Simulation summary

When unstrained CaS (NaCl type, Fm-3m) is measured, the smallest direct gap is 5.34 eV (single crystal, 2 K, direct gap at X point). HSE06 predicts that hexagonal calcium sulfide CaS (P6₃/mmc) (-1% [11-20] uniaxial strain) has a calculated smallest direct gap of 3.884 eV.

HSE06 predicts that orthorhombic B₄P₂AsSb (Pmm2) (pressure: 20 GPa) has a calculated smallest direct gap of 1.354 eV.

r²SCAN+rVV10 predicts that monoclinic gallium niobium oxide GaNbO₄ (C2/m) has a calculated smallest direct gap of 4.298 eV.

r²SCANh gives tetragonal cesium sodium cadmium selenide CsNaCdSe₂ (I-4m2) a calculated smallest direct gap of 2.341 eV.

r2SCAN gives trigonal Zn₇CdS₅Se₃ (P3m1) (using the MgZn₇S₅Se₃ cell parameters) a calculated smallest direct gap of 1.417 eV.

r2SCAN gives rhombohedral scandium lead titanium oxide Sc₂PbTiO₆ (R3) (biaxially strained by +2.4% in the (0001) plane) a calculated smallest direct gap of 2.953 eV.

HISS gives orthorhombic magnesium zirconium titanium oxide MgZrTiO₅ (Cmc2₁) (pressure: 4 GPa) a calculated smallest direct gap of 5.980 eV.

HSE06 gives tetragonal zinc beryllium selenide ZnBeSe₂ (I-42d) ([110]–[001] shear strain: +4.5%) a calculated smallest direct gap of 3.448 eV.

HSE06 predicts that cubic sodium scandium osmium hydride NaScOsH₆ (F-43m) (using the NaLaOsH₆ cell parameters) has a calculated smallest direct gap of 3.307 eV.

HSE06 predicts that tetragonal potassium indium bromide K₃InBr₄ (I4/mmm) (biaxially strained by +3.6% in the (001) plane) has a calculated smallest direct gap of 3.352 eV.

LDA predicts that trigonal Ge₂SnS₂Te (P3m1) has a calculated smallest direct gap of 0.173 eV.

HSE06 gives NaGaGe (P63/mmc) (on the lattice of NaGaSi) a calculated smallest direct gap of 0.994 eV.

Experimentally, unstrained SrCu2O2 (I41/amd) has a band gap of 3.3 eV (298 K). B1WC predicts that SrCu2O2 (I41/amd) (+2% uniaxial strain along [001]) has a calculated smallest direct gap of 3.043 eV.

In the lab, unstrained LaScO3 (Pnma) shows a band gap of 6.0 eV (onset of optical conductivity). PBE0 predicts that hexagonal lanthanum scandium oxide LaScO₃ (P-6m2) (using the LaYO₃ cell parameters) has a calculated smallest direct gap of 4.004 eV.

DD-r²SCANH predicts that orthorhombic lithium oxide Li₂O (Pnma) has a calculated smallest direct gap of 9.443 eV.

HSE06 predicts that orthorhombic AlGa₂B₂N₅ (Imm2) (pressure: 6 GPa) has a calculated smallest direct gap of 4.221 eV.